At the PBE+D3 level, AlAgKF5 (space group Pmmm) shows a calculated VBM–CBM gap of 3.16 eV. According to PBE+D3(BJ), wurtzite AlAs (remark: without LO-TO splitting) has a highest optical phonon frequency at Γ of 364 cm-1. In experiments on AlAs (zinc blende, F-43m), the highest zone-centre phonon is 363 cm⁻¹ (Raman). At the DFT-PBE level, SnCuAg2 (space group Pmm2) (at 15 GPa) shows an a-axis length of 4.530 Å, a cell length b of 5.737 Å, a c of 4.870 Å, a calculated density of 10.44 g/cc, an average nearest-neighbor distance of 2.771 Å and a min. Ag–1NN distance of 2.753 Å. According to DFT-r2SCAN, Mn2NaK2O4 (space group Fddd) has a net magnetic moment μ of 1.00 μB per atom. According to MS2, FeZr6Te2 (space group P-62m) (+1.5% (0001) biaxial strain) has a calculated VBM–CBM gap of 0.00 eV. According to WC, SrHf7 (space group Pmm2) (+2.25% biaxial strain in the (001) plane, other dimensions held) has a calculated VBM–CBM gap of 0.00 eV. According to DFT-PBEsol, ZnAgN (space group P6_3/mmc) has a V/N of 13.2 Å³/atom. According to SevenNet-l3i5 (machine-learned potential), LiZrSiAs (space group P4/nmm) has a ΔHf of -0.80 eV atom⁻¹. According to EAM (force field), NiCo4Fe5 (space group R-3m) (remark: without LO-TO splitting) has a highest optical phonon frequency at Γ of 286 cm-1. According to PET-OMAD-S+D3(BJ) (machine-learned potential), AlGa2B3N6 (space group P-6) has a V/N of 11.8 Å³/atom. At the GFN1-xTB (tight binding) level, Ni4CoSi10 (space group I4/mmm) (+0.5% (001) biaxial strain) shows a strain energy Es of 0.088 meV/atom and an average in-plane stress (σxx + σyy)/2 (tensile > 0) of 0.283 GPa. According to revTPSS, ZrGeO4 (space group I-4m2) (remark: doubtful: it includes the strain energy of another functional's geometry) has a ΔHf of -2.45 eV atom⁻¹. According to PBE+U, Sr2CrAl3O8 (space group P21) has a net magnetic moment μ of 0.21 μB per atom. According to r²SCAN+SOC, Ta2CSi (space group Pmmn) (remark: doubtful: it includes the strain energy of another functional's geometry) has a ΔHf of -0.35 eV atom⁻¹. According to DFT-PBE, hcp Al (space group P6_3/mmc) ([1-100]–[11-20] shear strain: +3%) (remark: without LO-TO splitting) has a highest optical phonon frequency at Γ of 310 cm-1. At the DFT-PBE level, ordered YSc0.5In0.5N2 (space group I-4m2) (+3% (001) biaxial strain) shows an a-axis length of 4.936 Å, a c of 9.273 Å, a calculated density of 5.785 g/cc, an average nearest-neighbor distance of 2.293 Å, a min. N–1NN distance of 2.225 Å and a longest N–X distance (X = first-shell neighbor) of 2.470 Å. According to PW91, AlGaInSb3 (space group P3m1) (+0.75% [1-100] uniaxial strain) has a V/N of 32.7 Å³/atom. According to DFT-PBE, AlGa6Sb2As5 (space group Cm) has a calculated VBM–CBM gap of 0.00 eV. According to PBE+D3(BJ), PtSSe (space group P3m1) (+1% [1-100] uniaxial strain) has a calculated VBM–CBM gap of 0.00 eV. At the vdW-DF level, FeSi (space group P6_3/mmc) (initial structure: NiAs type) shows a V/N of 11.8 Å³/atom. According to r²SCAN+D3(BJ)-ATM, ordered Sr0.5Ca0.5HfO3 (space group Cmmm) has a ΔHf of -3.65 eV atom⁻¹. At the DFT-PBE level, RuCoIr2Si8 (space group P2/m) (+3% uniaxial strain along [010]) shows a longest Ru–X distance (X = first-shell neighbor) of 2.485 Å and an average lateral strain of -1.270 %. According to PBE0@PBE, AuAg3I4 (space group P3m1) (-1.5% biaxial strain in (0001), no Poisson relaxation) has a calculated VBM–CBM gap of 2.51 eV. According to PBE+D3, alpha-LiFeO2-type InLiO2 (-3.6% biaxial strain in (001), no Poisson relaxation) (remark: without LO-TO splitting) has a highest optical phonon frequency at Γ of 619 cm-1. According to DFT-PBEsol, zinc-blende SnC has a calculated direct band gap of 0.776 eV. At the DFT-r2SCAN level, Mg3Sb2 (space group P-3m1) shows a calculated direct band gap of 1.778 eV. According to DFT-PBEsol, zinc-blende InP (+1% [111] uniaxial strain) has a V/N of 25.5 Å³/atom. In the lab, unstrained InP (F-43m) shows a volume of 25.41 Å³/atom (diffraction). According to HSE06@PBE, thortveitite-type In2Ge2O7 (space group C2/m) (at 6 GPa) has a calculated VBM–CBM gap of 4.00 eV. In experiments on In2Ge2O7 (C2/m) at ambient pressure, the band gap is 4.43 eV. According to DFT-PBEsol, wurtzite GaP has a calculated VBM–CBM gap of 1.30 eV. Measurements on GaP (wurtzite, P63mc) find a band gap of 2.13 eV (nanostructure, 4 K). According to SevenNet-0 (machine-learned potential), Nb2EuO6 (space group P4/mmm) (+2% [001] uniaxial strain) has a strain energy Es of 4.467 meV/atom and a uniaxial stress (+ tensile, − compressive) of 4.825 GPa. At the PET-MAD-S 1.6+D3(BJ) (machine-learned potential) level, ordered AlSe0.5S0.5 (space group P-6m2) shows a V/N of 23.3 Å³/atom. According to RPBE, fluorite-type SiO2 (remark: doubtful: it includes the strain energy of another functional's geometry) has an energy difference ΔE with respect to the P43212 phase of 1387 meV/atom.